Mg4Cl3FAt4 (I-42m) by HSE06+D3 => atomic volume 28 Å³ per atom
ZrPtPdIn intermetallic (F-43m, #216) by r2SCAN meta-GGA => electronic density of states near the Fermi level (within about 0.2 eV) 0.589 states/eV per atom, average v_F 4.780 10⁵ m/s, direction-averaged Drude plasma frequency 4.589 eV, direction-averaged resistivity scaling figure of merit (ρ_0λ) 12.11 10⁻¹⁶ Ω m²
ordered AlTa0.5Nb0.5Se4 (Immm, #71) by HISS+SOC => calculated energy band gap 0.0 eV
wurtzite ZnTe (P63mc), -1.5% uniaxial strain along [11-20] by DFT-LDA => atomic volume 27 Å³ per atom; vs observed: unstrained ZnTe (P63mc): volume = 27.59 Å³/atom (diffraction)
tungsten nitride (W2N) (P63/mmc, #194), biaxial ε_∥ = +0.8%, (0001) plane by HSE06 hybrid DFT => calculated energy band gap 0.0 eV
HfTiRuPtSb2 (Cc, #9) by PET-MAD-S 1.6 (machine-learned potential) => atomic volume 20 Å³ per atom
tetragonal perovskite PbTiO3 by r2SCAN meta-GGA => atomic volume 13 Å³ per atom; vs observed: volume = 12.62 Å³/atom (298 K, diffraction)
YInGe2O7 (C2), +2% biaxial strain in the (001) plane by r2SCAN meta-GGA => static relative permittivity 10
lithium yttrium chloride (LiYCl4) (C2/m, #12) by r2SCAN+D3(BJ)-ATM => atomic volume 25 Å³ per atom
FePtCoNi5 (P4/mmm) by r2SCAN+rVV10 => atomic volume 11 Å³ per atom
Al2SiS (I-42d, #122), ε_[100] = -2%, uniaxial by PET-MAD-S 1.6 (machine-learned potential) => atomic volume 21 Å³ per atom
NbPt2Al3 intermetallic (P4/mmm, #123) by r2SCAN+SOC => formation energy from the elements -0.8 eV atom⁻¹
ordered Mg0.25Cd0.25Hg0.5S (I-42m, #121) by r2SCAN+SOC => calculated energy band gap 1.1 eV
Mg3Zr intermetallic (P4/mmm, #123) by HSE06 hybrid DFT (remark: doubtful: it includes the strain energy of another functional's geometry) => formation energy from the elements 0.0 eV atom⁻¹
lithium thallium aluminum fluoride (LiTl2AlF6) (Fm-3m, #225) by DFT (PBEsol) (remark: without LO-TO splitting) => highest optical phonon frequency at Γ 526 cm^-1
ZnCd2S2Se (Imm2, #44) by DFT-LDA => atomic volume 23 Å³ per atom